DFT results

tetragonal Ir3Co4Pt (P4mm) was studied in DFT (PBEsol), where its incompressibility equals 288 GPa. Titanium-site magnesium (MgTi) in cubic TiRhCo4 (F-43m) (sublattice concentration 1/4) was studied in MACE-MPA-0 (machine-learned potential), where its substitution energy equals 1.38 eV. tetragonal CaNi2Ga2(1 0 0) (P4/nmm) (8.2 Å thick) was studied in DFT (PBEsol), where its E_vac − EF equals 3.94 eV. Within r2SCAN meta-GGA, tantalum-site zinc (ZnTa) in trigonal tantalum diboride (P-3m1) (sublattice concentration 1/18) is found to have a substitution energy of 2.67 eV. Within r2SCAN+rVV10, monoclinic KHgS(0 0 1) (C2/m) (14.2 Å thick) is found to have an EA of 1.90 eV. Mercury-site lithium (LiHg) (site 2 of 2) in trigonal CdHgTe2 (P3m1) (sublattice concentration 1/8) was studied in r2SCAN meta-GGA, where its substitution energy equals -0.98 eV. cubic magnesium methanide(1 1 1) (Fm-3m) (15.7 Å thick) was studied in WC, where its ionisation energy equals 3.03 eV. A neutral antimony-site vacancy (VSb) (next to 4 In) in monoclinic In7GaAs6Sb2 (Pm) (32-site supercell, all Δμ = 0 relative to the elemental phases) was studied in r2SCAN+D3(BJ), where its defect formation energy equals 2.37 eV. RbFeS2 (Immm) was studied in DSH, where its calculated widest gap in the density of states around EF equals 3.669 eV, its calculated energy gap between occupied and unoccupied states equals 3.669 eV and its largest local spin magnetic moment μ_spin equals 4.102 Bohr magnetons. When RbFeS2 (C2/c) is measured, the ordered moment is 1.83 μB (for Fe, ordered moment quoted from Bronger and co-workers). Within HISS, tetragonal RbNa2NiO2(1 0 0) (I4/mmm) (4.6 Å thick) (remark: doubtful: this k-mesh is coarse for a metal) is found to have an ionisation energy of 3.27 eV. triclinic Ge7SbSSe6Te (P1) (near configuration) was studied in HSE06 hybrid DFT (remark: doubtful: it includes the strain energy of another functional's geometry), where its pairwise interaction energy ΔE_int (positive = repulsive) equals -0.529 eV. TaCu (P4/nmm) was studied in rVV10, where its density of states within about 0.2 eV of the Fermi energy equals 0.763 states/eV per atom and its average electron speed at the Fermi level equals 4.520 10⁵ m/s. hexagonal RhZn2Ga(0001) (P6_3/mmc) (15.8 Å thick) was studied in optB88-vdW, where its density of states within about 0.2 eV of the Fermi energy equals 0.468 states/eV per atom. Within AM05, a neutral Ba vacancy in Ba2LiOsO6 (Fm-3m) (40-atom cell) is found to have a density of states within about 0.4 eV of the Fermi energy of 0.417 states/eV per atom. Within HSE06 hybrid DFT, hexagonal CaIn2Bi2(10-10) (P6_3/mmc) (8.0 Å thick) is found to have an E_vac − EF of 3.93 eV. Within HISS, tetragonal Ti4Fe (I4/m) is found to have a calculated Eg of 0.00 eV.